## AlTi2 (space group P6_3/mmc)
r²SCAN results
calculated bandgap energy: 0.00 eV

## AlO3Pb (space group P-31m)
LDA results
formation energy per atom: -2.15 eV atom⁻¹

## S3Se3Sn2Zr (space group P3m1), on the lattice of ZrPt2S3Se3
GW (G0W0 from r²SCAN) results
calculated minimum direct band gap: 1.624 eV

## PtTe2 (space group P-3m1)
r²SCAN+D3(BJ) results
volume: 24.8 A^3/atom
lab value: volume 24.43 Å³/atom (diffraction)

## Ga6P5Sb (space group P3m1)
GFN1-xTB (tight binding) results
polycrystalline shear modulus in the Voigt-Reuss-Hill approximation: 25.64 GPa
isotropic Young's modulus in the Voigt–Reuss–Hill (VRH) scheme: 68.21 GPa
C11: 98.88 GPa
C12: 63.90 GPa
C13: 33.67 GPa
C33: 142.6 GPa

## Au2MgMnN2Ni4 (space group I4/mmm), -1% biaxial strain in the (100) plane
HSE06 results
remark: not the ground state
calculated bandgap energy: 0.00 eV

## N3YZr2 (space group I4/mmm), -0.5% biaxial strain in the (001) plane
SevenNet-0 (machine-learned potential) results
volume: 13.0 A^3/atom

## Al2InN3 (space group P3m1), at 4.5 GPa
r²SCAN results
volume: 11.8 A^3/atom

## As2CdMgP2Sn2 (space group P1), +3% uniaxial strain along [100]
r²SCAN results
volume: 26.8 A^3/atom

## CaYPd4Ga2 (space group P-6m2)
PBEsol results
formation energy per atom: -0.81 eV atom⁻¹

## AlO6Sc2Y (space group R3)
r²SCAN+D3(BJ)-ATM results
volume: 12.3 A^3/atom

## BiC2O3 (space group C2/m)
GW (G0W0 from r²SCAN) results
calculated bandgap energy: 4.16 eV

## AlB7N8 (space group P3m1), -0.5% biaxial strain in the (0001) plane
r²SCAN results
a: 2.606 Å
length of lattice vector c: 17.38 Å
mass density: 3.487 g/cc
avg. NN distance rNN: 1.574 Å
shortest B nearest-neighbour distance: 1.532 Å
distance from B to its farthest first-shell neighbor: 1.597 Å

## inverse Heusler Mn2RuSn
SevenNet-l3i5 (machine-learned potential) results
remark: without LO-TO splitting
highest-frequency Γ mode without LO–TO splitting: 210 cm^-1

## SSr4Te3 (space group Pm-3m)
LDA results
remark: doubtful: it includes the strain energy of another functional's geometry
formation energy per atom: -1.83 eV atom⁻¹

## HfZr2RuN4 (space group P-6m2)
PBEsol results
wavenumber of the lowest-lying optical phonon at the Brillouin zone centre (negative if imaginary): -292.4 cm^-1

## Co2GaV (space group P4/mmm)
r²SCAN results
formation energy per atom: -0.20 eV atom⁻¹
lab value: Co2GaV (Fm-3m): formation enthalpy -113 kJ/mol (at 298 K, by direct synthesis calorimetry)

## AsPTe3 (space group P2/m)
LDA results
highest Γ-point phonon frequency of the simulation cell: 263.2 cm^-1

## Ru3Pt2Ni (space group P4/mmm)
optB86b-vdW results
volume: 13.7 A^3/atom

## C2Nb4SSeTe2 (space group Cm), +1% biaxial strain in the (100) plane
r²SCAN+D3(BJ) results
remark: doubtful
D(E) averaged from about 0.2 eV below to about 0.2 eV above EF: 0.175 states/eV per atom

## Al4NP3 (space group Amm2)
HSE03 results
calculated bandgap energy: 0.28 eV

## Mg2Pd3Y (space group P4/mmm)
optB88-vdW results
volume: 18.0 A^3/atom

## Ti2CN4 (space group P-3m1)
LDA results
volume: 10.1 A^3/atom

## BaYAu2 (space group P4/mmm), on the lattice of BaCaAu2
PBEsol results
bulk resistivity at room temperature: 28.3 μΩ·cm